DFT results

| Crystal | Space group | System | experiment | Method | Volume [Å³ per atom] |
|---|---|---|---|---|---|
| rhombohedral Sc3S2 | R-3m | - | - | rev-vdW-DF2 | 19.3 |
| MgNaAgSnS4 | I-4 | +1.6% uniaxial strain along [001] | - | DFT-PBEsol | 24.5 |
| monoclinic BaGaH5 | P21 | - | - | DFT-PBEsol | 13.2 |
| tetragonal Cu2InGa | P4/mmm | - | - | DFT-HSE06 | 15.9 |
| Al2BAs3 | I-4m2 | - | - | DFT-HSE06 | 19.6 |
| orthorhombic Ir3Au | Cmmm | - | - | DFT-HSE06 | 14.7 |
| O3-NaCoO2 | R-3m | -1% biaxial strain in the (0001) plane | - | DFT-r2SCAN | 9.1 |
| TiLi | P4/nmm | - | - | rMS-RPBEl | 19.0 |
| Cd2HgSe2Te | Cm | - | - | r²SCANh+SOC | 30.7 |
| trigonal Ti3MoAl2C2 | P3m1 | - | - | r²SCAN+D3(BJ)-ATM+SOC | 13.5 |
| tetragonal Au3AsTe4 | I-42m | (001) plane strained biaxially by +1.5% | - | PET-OMAD-S (machine-learned potential) | 30.4 |
| Ca2La4PdPt5 | I4/mmm | - | - | DFT-HSE06 | 23.7 |
| Si2GeSn | Cm | - | - | DFT-PBEsol | 24.8 |
| AgNCO | P21/m | - | volume 14.89 Å³/atom (diffraction) | rVV10 | 15.0 |
| tetragonal K6Au4BrCl | I4/mmm | - | - | vdW-DF-C09 | 28.2 |
| HfZrAu2 | Pmmm | - | - | DFT-r2SCAN | 19.3 |
| hexagonal RaPdO3 | P63mc | - | - | TM | 15.4 |
| 1T-PtS2 | P-3m1 | (10-10) plane strained biaxially by +3% | unstrained PtS2 (P-3m1): volume 18.26 Å³/atom (diffraction) | GFN1-xTB (tight binding) | 16.5 |
| Ba4Ge3O10 | I4/mmm | +1.5% uniaxial strain along [110] | - | DFT-HSE06 | 13.2 |
| rhombohedral PbZn4Se3Te2 | R3m | - | - | DFT-r2SCAN | 27.5 |
| rhombohedral Ta2W3Mn | R-3m | - | - | DFT-PBEsol | 16.0 |
| AgAs3 | R-3m | - | - | DFT-PBEsol | 19.1 |
| tetragonal InGeS | P4/nmm | - | - | DFT-PBEsol | 20.6 |
| orthorhombic AlBiO4 | Cmcm | - | - | DFT-PBEsol | 12.0 |
| monoclinic Ba2V3O9 | P21 | (001) plane strained biaxially by +0.5% | unstrained Ba2V3O9 (P21): volume 14.70 Å³/atom (diffraction) | HSE12 | 15.1 |
| La4Zn4As3P | Imm2 | - | - | DFT-PBEsol | 21.3 |
| monoclinic CsHS | P21/m | (010) plane strained biaxially by -0.5% | - | DFT-PBEsol | 29.3 |
| orthorhombic PtNO2F6 | Cmmm | pressurized to 1 GPa | - | rVV10 | 12.5 |
| trigonal TiSi4C5 | P3m1 | - | - | DFT (LDA) | 10.7 |
| monoclinic P2S3 | P21/c | - | - | PET-OMat-S+D3(BJ) (machine-learned potential) | 21.6 |
| triclinic AgGaCl3Br | P1 | +1% strain applied along the [100] axis | - | DFT-r2SCAN | 30.1 |
| monoclinic InAlTe2 | C2/m | - | - | DFT-r2SCAN | 28.7 |